First-principles data

| compound | space group | case | measured | method | remark | result |
|---|---|---|---|---|---|---|
| GaTlF6 | R-3, rhombohedral | - | - | DD-RSH-CAM | - | theoretical electronic band gap from the dielectric-dependent range-separated hybrid DD-RSH-CAM 8.32 eV |
| SrSi6N8 | Imm2 | - | - | r²SCAN | - | incompressibility 162 GPa |
| SnPdLu | F-43m, cubic | - | - | r²SCAN | - | modulus of elasticity in shear 33 GPa; Young's modulus 89 GPa |
| PbGe12Si11O48 | C2 | - | - | r²SCAN | - | V/N 13.3 A^3/atom |
| SnBeAs2 | Pna2_1, orthorhombic | - | - | HSE | - | theoretical E_g^dir 1.25 eV; bandgap calculated with spin–orbit coupling (SOC) 0.99 eV |
| BiSiAsO6 | P312, trigonal | - | - | r²SCAN | - | ρ 6.69 g/cm³; energy relative to competing phases 64 meV/atom; E_coh 4.88 eV per atom |
| CrY2O6 | P2_1/m, monoclinic | - | - | r²SCAN | - | net spin moment 0.00 μ_B/atom |
| LiSn2As2 | R-3m | - | - | r²SCAN+rVV10 | - | modulus of elasticity in shear 19 GPa; Young's modulus 49 GPa |
| PbTe | Cmcm | - | PbTe (Fm-3m): formation enthalpy = -70.6 kJ/mol (at 298 K) | HSE06+D3 | - | heat of formation -0.39 eV per atom |
| GdLaCl6 | R3, rhombohedral | - | - | an estimate of Ce³⁺'s light (r²SCAN+U ΔSCF and a learned potential's force constants) | - | estimated Ce³⁺ Stokes shift 0.13 eV; estimated spectral width of each of the two luminescence bands of trivalent cerium at 300 K 143 meV |
| PtBa3Se | P3m1, trigonal | - | - | r²SCAN+rVV10 | the magnetic order is undecided | max. atomic moment 0.04 μ_B; spontaneous magnetization 0.01 T; absolute DOS spin polarization at E_F 31 % |
| Mg4Li3NaSb4 | P-43m, cubic | H at an interstitial site (H_{i}) | - | r²SCAN+rVV10 | - | binding energy of a single interstitial H atom -1.51 eV; change in cell volume induced by one extra hydrogen atom 11.7 Å3; ΔM_tot of the cell on adding one H atom 0.89 μ_B |
| Pt17Co12 | I-43m, cubic | - | - | r²SCAN | - | incompressibility 237 GPa |
| Ti6Na2O11 | C2/m, monoclinic | - | - | r²SCAN | - | net spin moment 0.00 μ_B/atom |
| Ni16Si7PoO32 | P-43m, cubic | - | - | r²SCAN+U | - | ρ 5.67 g/cm³; energy relative to competing phases 21 meV/atom |
| yttrium(III) telluride | Fddd, orthorhombic | - | - | r²SCAN | - | V/N 35.4 A^3/atom |
| RuCu2SiSe4 | I-42m, tetragonal | - | - | HSE | - | V/N 21.9 A^3/atom |
| neodymium tantalate | I222, orthorhombic | - | - | r²SCAN | - | area-averaged γ of the equilibrium crystal shape (ECS) 0.72 J m-2; area fraction of the dominant facet family in the Wulff shape 56 %; ECS flatness 1.3; crystal elongation from the Wulff construction 1.07; sphericity (Wulff construction) 0.86; ΔE_f (5 nm particle) -3.321 eV per atom |
| Pt9Ni5Co4 | Cmmm, orthorhombic | - | - | r²SCAN | - | modulus of elasticity in shear 99 GPa; Young's modulus 260 GPa |
| CoFeTiSi | R-3m, rhombohedral | - | - | r²SCAN | - | heat of formation -0.57 eV per atom |
| Ru4YCs3Si2P2 | Cmcm, orthorhombic | - | - | r²SCAN+rVV10 | - | ρ 4.19 g/cm³; energy relative to competing phases -2 meV/atom; E_coh 4.92 eV per atom; DOS at the Fermi level 0.37 per eV per atom |
| LiAg7Hg3Sn4TcTe8Se8 | P1 | - | - | r²SCAN+rVV10 | - | net spin moment 0.00 μ_B/atom |
| Bi2Ta4Hf2Na | I4/mmm, tetragonal | - | - | r²SCAN | - | ρ 12.72 g/cm³; energy relative to competing phases 70 meV/atom; E_coh 5.69 eV per atom; DOS at the Fermi level 0.92 per eV per atom |
| SnV2O6 | P-31m | - | - | r²SCAN | - | max. atomic moment 0.77 μ_B; spontaneous magnetization 0.25 T; absolute DOS spin polarization at E_F 100 %; energy gain of the FM state over the most stable alternative spin configuration 19 meV per magnetic atom |
| (111)-oriented ZnPt2Co surface | P4/mmm, tetragonal | - | - | r²SCAN | on (111), next to Co, Pt and Zn | E_FS(O2 dissociation, adjacent fragments, r²SCAN) -3.69 eV |
| LuAl4 | Imma | (105) surface | - | r²SCAN | on (105), next to Al and Lu, at a higher saddle than the lowest, with the bond at 1.23 Å | energy of the N2 dissociation transition state with the r2SCAN functional 0.60 eV |
| GaZnCa2 | P2_1/m, monoclinic | - | - | r²SCAN | - | modulus of elasticity in shear 22 GPa; Young's modulus 55 GPa |
| Y2LaN3 | P6_1, hexagonal | neutral vacant N site (Va_{N}) | - | r²SCAN | - | vacancy-induced change in total magnetic moment 0.00 μ_B |
| PtFe2 | I4_1/amd, tetragonal | H at an interstitial site (H_{i}) | - | r²SCAN | - | binding energy of a single interstitial H atom -0.07 eV; change in cell volume induced by one extra hydrogen atom 0.8 Å3; ΔM_tot of the cell on adding one H atom -0.60 μ_B; net moment loss −ΔM on addition of one H atom 0.60 μ_B |
| Al14P8Te9 | P21 | - | - | HSE | - | theoretical E_g^dir 1.89 eV |
| VTiO4 | C2/m, monoclinic | - | - | r²SCAN+U | - | modulus of elasticity in shear 63 GPa; Young's modulus 169 GPa |
| beta-silicon carbide | - | - | shear modulus = 192 GPa (zinc blende (3C, beta), quoted earlier experiment), Young's modulus = 400 GPa (β, ceramic) | r²SCAN+rVV10 | - | modulus of elasticity in shear 203 GPa; Young's modulus 470 GPa |